Relaxed structures from a DFT study of InGaZnO4 (R3m) with Pb on 6.25% of the Ga sites (7.7×10²⁰ cm⁻³); crystal with Ga and Zn in separate layers, periodic array of neutral dopants, at the undoped r2SCAN lattice

They can include metastable forms, forms that only their symmetry keeps from distorting, and reference structures, such as a clean host or a free molecule. Many lattices were held, and may come from another functional.

A doped cell (15 Ga, 16 In, 64 O, 1 Pb and 16 Zn atoms, net moment 0.9 μB), relaxed in r2SCAN on the undoped crystal's lattice:
112
Lattice="-6.6213 3.8228 8.5883 6.6213 3.8228 8.5883 0 7.6456 -8.5883" pbc="T T T"
O 0.227 7.776 -6.117
O 0.012 3.832 -4.098
O 1.653 6.675 -4.098
O -3.296 9.563 -4.098
O -0.014 9.563 -4.098
O 3.318 9.561 -4.111
O -1.655 6.69 -3.935
In 0.023 7.659 -2.967
O 1.677 8.614 -1.985
O 0.021 5.722 -1.949
O -1.655 8.626 -1.949
Zn -3.315 5.732 0.011
Zn 0.005 5.732 0.011
Zn -1.655 8.607 0.011
Zn 1.649 8.598 -0.02
O 4.966 10.513 0.244
O 0.001 1.947 0.538
O 3.281 7.627 0.538
O -4.935 10.496 0.538
O 1.624 10.496 0.538
O -1.655 4.779 0.553
O 1.66 4.776 0.555
O -3.31 7.645 0.553
O 0 7.645 0.553
O -1.655 10.518 0.555
Ga 0.031 1.983 2.526
O -1.655 2.88 2.51
O 1.679 2.894 2.525
Ga -1.655 4.788 2.525
Ga 1.648 4.783 2.523
O -3.308 5.736 2.493
O -0.003 5.736 2.493
O 3.299 5.701 2.525
Ga -3.303 7.641 2.525
Ga -0.008 7.641 2.525
Ga 3.264 7.583 2.526
O 4.966 8.34 2.471
O -4.955 8.595 2.51
O -1.655 8.598 2.493
O 1.645 8.595 2.51
Ga -4.888 10.503 2.526
Ga -1.655 10.505 2.523
Ga 1.578 10.503 2.526
Pb 4.966 10.513 2.467
O -3.276 11.475 2.525
O -0.035 11.475 2.525
O 3.084 11.599 2.471
O -4.943 4.792 4.473
O -1.655 4.789 4.474
O 1.632 4.792 4.473
O 4.966 4.77 4.477
O -3.301 7.64 4.474
O -0.009 7.64 4.474
O 3.299 7.655 4.49
O -1.655 10.486 4.473
O 1.658 10.498 4.49
O -0.007 13.384 4.477
In 1.649 2.873 5.525
In 3.302 5.737 5.525
In -3.308 11.46 5.525
In -0.002 11.46 5.525
In -1.655 2.875 5.555
In -3.304 5.738 5.555
In -0.006 5.738 5.555
In -4.959 8.597 5.555
In -1.655 8.594 5.555
In 1.649 8.597 5.555
In 4.966 8.575 5.621
In 3.288 11.482 5.621
O -3.31 3.83 6.604
O 0 3.83 6.604
O 3.284 3.838 6.576
O -4.959 6.687 6.604
O -1.655 6.69 6.622
O 1.649 6.687 6.604
O 4.966 6.665 6.603
O 3.289 9.545 6.639
O -3.304 9.553 6.604
O -0.006 9.553 6.604
O -1.655 12.393 6.576
O 1.634 12.437 6.603
Zn -6.54 3.87 8.531
Zn 3.23 3.87 8.531
Zn -1.655 12.33 8.531
Zn -3.296 3.828 8.563
Zn -0.014 3.828 8.563
Zn -4.954 6.7 8.563
Zn -1.655 6.69 8.592
Zn 1.644 6.7 8.563
Zn 4.966 6.697 8.568
Zn -3.314 9.542 8.563
Zn 0.003 9.542 8.563
Zn 1.662 12.421 8.568
O -3.316 5.731 9.147
O 0.006 5.731 9.147
O 3.309 5.77 9.126
O -1.655 8.608 9.147
O 1.651 8.599 9.143
O 0.03 11.449 9.126
Ga -3.305 5.738 11.116
Ga -0.006 5.738 11.116
Ga 3.28 5.806 11.115
O -1.655 6.69 11.077
O 1.632 6.717 11.113
Ga -1.655 8.595 11.116
Ga 1.662 8.605 11.112
O 0.012 9.523 11.113
Ga 0.047 11.406 11.115
In 1.662 6.696 14.113
In 0.009 9.559 14.113
In -1.655 6.69 14.172
O 0.027 7.661 15.164
